Simulation summary

| formula | case | functional | calculated lowest direct band-gap energy E_dir [eV] | expt. |
|---|---|---|---|---|
| zinc-blende AlN | lattice fixed to that of GaN | HSE06 hybrid DFT | 5.023 | AlN (F-43m): smallest direct gap 5.93 eV (film, spectroscopic ellipsometry) |
| beta-quartz GeO₂ | - | DFT (PBEsol) | 3.268 | GeO2 (rutile, P42/mnm): band gap 4.68 eV (10 K, optical absorption) |